## NdO(OH) (P21)
r²SCAN+rVV10 results
heat of formation: -2.79 eV/atom

## epsilon-TiO
PBEsol results
atomic volume: 10.1 Å³/atom
experimental value: TiO (Fm-3m): volume 9.11 Å³/atom (diffraction)

## (110)-oriented RbBaSb surface (Pnma)
r²SCAN results
γ_surf: 0.29 J m-2

## (130)-oriented Li₂Sr₃Ge₃ surface (Cmcm)
r²SCAN+rVV10 results
vacuum work function: 3.20 eV

## GeTe (Cmc21)
HSE06 results
calculated minimum direct energy gap: 1.41 eV

## HfOS (P2₁3)
r²SCAN results
ion-clamped dielectric constant (r²SCAN): 6.55

## GaAsO₄ (Cmmm)
harmonic phonons in HSE06 (as a correction to r²SCAN's) results
wavenumber of the lowest-lying q = 0 optical phonon at the HSE06 level (negative for an unstable mode): 151 cm⁻¹
HSE06 hybrid-functional frequency of the top Gamma-point mode excluding the LO shift: 851 cm⁻¹
lowest HSE06 phonon frequency among modes that double the primitive cell (negative if imaginary): 97 cm⁻¹
wavenumber of the largest imaginary mode at the HSE06 level (written as negative, 0 if absent): 0 cm⁻¹
highest HSE06 phonon frequency: 888 cm⁻¹
average vibrational frequency calculated with the HSE06 hybrid functional: 445 cm⁻¹

## Y₅N₃S₂ (R-3m)
r²SCAN results
heat of formation: -2.08 eV/atom

## RhPt (P2/m)
PBEsol results
atomic volume: 14.3 Å³/atom

## RbAl₃SiSb₂ (Ama2)
HSE06 results
calculated band gap: 0.34 eV

## FeGa3 (P42/mnm)
r²SCAN results
density ρ: 7.08 g/cc
cohesive energy of the solid: 3.40 eV/atom

## Na₃NdBi (P4/nmm)
r²SCAN results
density ρ: 3.56 g/cc
DOS at the Fermi level: 0.431 per eV per atom

## ordered Hg₀.₅Cd₀.₅BeTe₂ (I-42m), carriers: holes
a thermal average over PBEsol's bands (fitted to HSE06's, with spin-orbit coupling) results
hole conductivity effective mass (HSE06 bands): 0.286 m_0

## KCl (P6₃/mmc)
HSE06 results
calculated minimum direct energy gap: 6.10 eV
experimental value: KCl (rock-salt, Fm-3m): band gap 8.5 eV (approximate)

## (10-10)-oriented CoNi₃ surface (P6₃/mmc)
r²SCAN results
γ_surf: 2.27 J m-2

## Li₃MgGeP₃ (Cm)
r²SCAN results
atomic volume: 18.4 Å³/atom

## Ga4OSe5 (P1)
r²SCAN with the gap of HSE06, with independent particles results
film extinction coefficient at 248 nm: 1.24
248 nm refractive index (RI) of the film: 2.89

## BeGaBO4 (R3)
r²SCAN results
Debye sound velocity: 5.37 km s⁻¹
maximum speed of sound in any direction: 10.14 km s⁻¹
speed of the slowest acoustic mode in its slowest direction: 4.51 km s⁻¹
polycrystalline acoustic impedance: 36.8 MRayl
minimum lattice thermal conductivity at 300 K (Cahill model): 1.64 W m⁻¹ K⁻¹

## Rb₈In₂₇Sb₁₉ (P-4)
r²SCAN+rVV10 results
atomic volume: 33.7 Å³/atom

## Ta (P6/mmm)
r²SCAN results
density ρ: 16.11 g/cc
cohesive energy of the solid: 7.84 eV/atom
DOS at the Fermi level: 0.841 per eV per atom
experimental value: Ta (Im-3m): density 16600 kg/m³ (at STP), cohesive energy 8.1 eV per atom (0 K)

## (10-11)-oriented Be₁₀O₇N₂ surface (R3m)
r²SCAN results
γ_surf: 1.51 J m-2

## SrGaAsTe (Cmc2₁)
r²SCAN results
atomic volume: 30.2 Å³/atom

## CdGa₄ON₄ (R3m), start: r²SCAN
GW (G₀W₀@r²SCAN) results
calculated band gap: 1.80 eV

## CaY₂Se₃ (P-3m1)
r²SCAN results
density ρ: 5.12 g/cc
E_hull (compound itself excluded from the hull): -3 meV/atom
cohesive energy of the solid: 5.11 eV/atom
DOS at the Fermi level: 0.31 per eV per atom